Calculated properties

When Mg$_2$SiGeAs$_4$ (I$\bar{4}$, no. 82) is calculated with DFT-LDA (remark: doubtful), the static dielectric constant ε$_0$ is 13.3.
We ran DFT (PBEsol) on KRb2Sc3Te6 (No. 8) (remark: doubtful) and found that its static dielectric constant ε$_0$ is 16.3.
We ran DFT (PBEsol) on GeS$_2$ (Fdd2, no. 43) and found that its static dielectric constant ε$_0$ is 7.0.
We ran r2SCAN meta-GGA on CdHfN$_2$ (R$\bar{3}$m, no. 166) (remark: doubtful: two programs disagree under PBEsol) and found that its static dielectric constant ε$_0$ is 65.1.
We ran DFT (PBEsol) on Be$_2$Zn$_3$SSe$_4$ (R3m, no. 160) (at 2 GPa) and found that its static dielectric constant ε$_0$ is 8.8.
When Cs$_2$K$_2$OCl$_2$ (I4/mmm, no. 139) is calculated with DFT (PBEsol), the static dielectric constant ε$_0$ is 9.9.
We ran r²SCAN+D3(BJ)-ATM on Ba$_2$CuO$_2$F (R$\bar{3}$m, no. 166) (-1% biaxial strain in the (0001) plane) and found that its static dielectric constant ε$_0$ is 10.6.
When BaMgBiF (P4/nmm, no. 129) (+2% biaxial strain in the (001) plane) is calculated with r2SCAN meta-GGA, the static dielectric constant ε$_0$ is 16.6.
When Sr2SnO2SeS (Cm) is calculated with DFT (PBEsol), the static dielectric constant ε$_0$ is 17.9.
When La$_4$Ti$_3$O$_{12}$ (R$\bar{3}$, no. 148) (+2.25% biaxial strain in the (0001) plane) is calculated with DFT (PBEsol), the static dielectric constant ε$_0$ is 106.5.
When SrOF (C2/m, no. 12) (on the lattice of CaOF) is calculated with r²SCAN+D3(BJ), the static dielectric constant ε$_0$ is 5.4.
When Sr2TiO3F2 (P4/nmm) is calculated with r2SCAN meta-GGA, the static dielectric constant ε$_0$ is 17.9.
We ran r2SCAN meta-GGA on In3NbO4 (Imm2) and found that its static dielectric constant ε$_0$ is 23.8.
When Li2ZnSnS3Se (P1) is calculated with DFT (PBEsol), the static dielectric constant ε$_0$ is 8.3.
When Mg$_2$LiInS$_4$ (I$\bar{4}$2m, no. 121) is calculated with r2SCAN meta-GGA, the static dielectric constant ε$_0$ is 6.8.
We ran DFT (PBEsol) on YCuS2 (P3m1) and found that its static dielectric constant ε$_0$ is 15.2.
We ran r²SCAN+D3(BJ)-ATM on ilmenite-type LiNbO3 (R-3) and found that its static dielectric constant ε$_0$ is 20.8. In experiments on LiNbO3 (R3c), the static permittivity is 28 (single crystal, along polar axis).
We ran DFT (PBEsol) on KPt$_2$Se$_3$ (R$\bar{3}$m, no. 166) (on the lattice of RbPt2Se3) (remark: doubtful) and found that its static dielectric constant ε$_0$ is 13.6.
When BaMgCu$_2$V$_2$O$_8$ (P$\bar{3}$, no. 147) is calculated with r²SCAN+D3(BJ)-ATM, the static dielectric constant ε$_0$ is 11.5.
When Sr$_5$MgSeS$_5$ (Cm, no. 8) is calculated with DFT (PBEsol), the static dielectric constant ε$_0$ is 17.0.
We ran r2SCAN meta-GGA on AlGaN$_2$ (R3m, no. 160) (+1.6% biaxial strain in the (0001) plane, other dimensions held) and found that its static dielectric constant ε$_0$ is 9.3.
We ran r2SCAN meta-GGA on LaTaN$_2$O (Ima2, no. 46) and found that its static dielectric constant ε$_0$ is 173.0. Experiment gives LaTaN2O (alloy, C2/m) a static permittivity of 200.
When MgAgScTe$_3$ (Cm, no. 8) is calculated with DFT (PBEsol), the static dielectric constant ε$_0$ is 10.0.
When GaSbO$_4$ (P2$_1$/c, no. 14) is calculated with r²SCAN+D3(BJ), the static dielectric constant ε$_0$ is 12.1.